Q: What does PBEsol+D3(BJ) give for Cd substituting for In in In2GaAlO6 (space group P-6m2) (1 in 6) (remark: doubtful: it includes the strain energy of another functional's geometry)?
A: The substitutional energy is 2.87 eV.

Q: What does PBEsol give for the MgIn2Sb (010) surface (space group Cm) (8.2 Å thick layer)?
A: The average nearest-neighbor distance is 2.968 angstrom, the distance between the top and bottom atomic planes of the slab is 7.254 angstrom and the minimum nearest-neighbour distance is 2.902 angstrom.

Task: estimate the PET-OMat-S (machine-learned potential) result for NaAuPb (space group Fmmm).
Answer: cell volume per atom 25.6 Å^3/atom

Task: estimate the HSEsol result for V_As (q = 0) in a sheet of As2Se3 (cell size N_atoms = 30) (remark: doubtful).
Answer: electron affinity (EA) 4.47 eV

Q: What does rSCAN give for ScInN2 (space group P4/mmm) (remark: doubtful: it includes the strain energy of another functional's geometry)?
A: The enthalpy of formation is -1.02 eV per atom.

Task: estimate the PBEsol result for 24R-SiC (space group R3m).
Answer: lattice parameter a 3.079 angstrom and unit cell dimension c 60.40 angstrom
Experimentally, it has a = 3.073, c = 52.78 Å (21R, 300 K).

Q: What does PBEsol give for the (10-10) surface of CrPtTe4 (space group P-3m1) (6.9 Å film)?
A: The average nearest-neighbor distance is 2.618 angstrom, the distance between the top and bottom atomic planes of the slab is 5.925 angstrom and the minimum nearest-neighbour distance is 2.597 angstrom.

Task: estimate the PBE result for the Na2PtO2 (010) surface (space group Immm) (9.3 Å thick layer).
Answer: electron affinity (EA) 2.80 eV

Task: estimate the PBEsol result for CuGaSe2 (space group P-4m2).
Answer: cell volume per atom 21.5 Å^3/atom
Measurements on CuGaSe2 (I-42d) find a volume of 21.76 Å³/atom (293 K, diffraction).

Q: What does PBEsol give for CdHgSe2 (space group P3m1)?
A: The enthalpy of formation is -0.39 eV per atom.

Task: estimate the WC result for the AuCdSn2 (10-10) surface (space group P-3m1) (15.6 Å thick layer).
Answer: density of states within about 0.2 eV of the Fermi energy 0.377 states/eV per atom

Q: What does PBEsol give for Cd_Mg (q = 0) in Mg2CdZnO4 (space group P4/mmm) (cell size N_atoms = 32)?
A: The mean outward displacement of first-shell atoms from the defect site is 0.120 angstrom and the largest displacement magnitude among host-lattice atoms is 0.128 angstrom.

Task: estimate the RPBE result for Ag_Ni in fcc Ni (site fraction 1/27).
Answer: density of states within about 0.4 eV of the Fermi energy 1.513 states/eV per atom, spin polarization near EF -70.34 %, net spin magnetization integrated over the cell 16.6 Bohr magnetons and largest single-site spin moment (m_max) 0.669 Bohr magnetons

Q: What does r²SCAN give for Sn_In in In2Ga4P3Sb3 (space group Pmm2) (site fraction 1/4) (remark: doubtful)?
A: The density of states within about 0.4 eV of the Fermi energy is 0.154 states/eV per atom.

Task: estimate the PET-OMat-S (machine-learned potential) result for Cu_Mg in MgZnSe2 (space group P6_3mc) (at a (0001) biaxial strain of +1.2% (ordered structure's axes), site fraction 1/8).
Answer: substitutional energy 2.50 eV

Task: estimate the PBEsol result for Ga4Al3As7 (space group Cm).
Answer: computed largest Eg near the Fermi energy 0.699 eV and computed HOMO-LUMO energy gap ΔEHL 0.699 eV

Task: estimate the HSE06@PBE result for an isolated sheet of NbS2I2.
Answer: ionization energy 5.83 eV

Task: estimate the LDA result for an isolated sheet of Hg3B2O6 (space group R-3c) (1L nanosheet).
Answer: electron effective mass 0.61 mₑ

Q: What does PBEsol give for the Rb2SnF6 (10-10) surface (space group P-3m1) (5.4 Å thick layer)?
A: The computed bandgap is 5.09 eV.

Q: What does PET-OMat-S (machine-learned potential) give for InGaS3 (space group R3c)?
A: The enthalpy of formation is -0.49 eV per atom.

Q: What does AM05 give for Ni2MnIn (space group Fm-3m)?
A: The computed bandgap is 0.00 eV.

Q: What does PBE give for the Li2ClBr (110) surface (space group P4/mmm) (21.4 Å thick layer)?
A: The electron affinity (EA) is 1.51 eV.

Q: What does SevenNet-l3i5 (machine-learned potential) give for MnNiCo2Pd12 (space group I4/mmm)?
A: The cell volume per atom is 14.7 Å^3/atom.

Q: What does PET-OMat-S (machine-learned potential) give for Te_As in Al3P2As (space group P3m1) (site fraction 1/4)?
A: The substitutional energy is 0.74 eV.

Q: What does PBE give for V_Mg (q = 0) in CdMg2O3 (space group I-4m2) (cell size N_atoms = 30)?
A: The mean outward displacement of first-shell atoms from the defect site is 0.360 angstrom and the largest displacement magnitude among host-lattice atoms is 0.371 angstrom.

Q: What does HSE06 give for Ag_Si in GeSiO4 (space group C222_1) (site fraction 1/4)?
A: The computed HOMO-LUMO energy gap ΔEHL is 0.711 eV, the net spin magnetization integrated over the cell is 1 Bohr magnetons and the largest single-site spin moment (m_max) is 0.314 Bohr magnetons.

Q: What does LDA give for Ge9Si (space group R3m)?
A: The enthalpy of formation is 0.01 eV per atom.

Q: What does PBE give for a neutral O vacancy (next to 2 Sb) in Ba2AlSbO6 (space group P4/mmm) (30-atom cell)?
A: The mean outward displacement of first-shell atoms from the defect site is -0.056 angstrom and the largest displacement magnitude among host-lattice atoms is 0.176 angstrom.

Q: What does PBEsol give for the CoCuAl (110) surface (space group F-43m) (3.9 Å thick layer)?
A: The average nearest-neighbor distance is 2.366 angstrom, the distance between the top and bottom atomic planes of the slab is 2.631 angstrom and the minimum nearest-neighbour distance is 2.361 angstrom.

Q: What does HSE06@PBE give for Ga3AlP2As2 (space group Pm)?
A: The computed bandgap is 1.99 eV.

Task: estimate the PBE result for a (100)-oriented film of Sr4As2O (ca. 7 Å thick, in the ordered crystal's own setting, outermost Sr sites occupied by Ba).
Answer: computed bandgap 0.00 eV

Q: What does PBEsol give for V_Cs (q = 0) in Cs2NiO2 (space group I4/mmm) (cell size N_atoms = 25)?
A: The mean outward displacement of first-shell atoms from the defect site is 0.252 angstrom and the largest displacement magnitude among host-lattice atoms is 0.282 angstrom.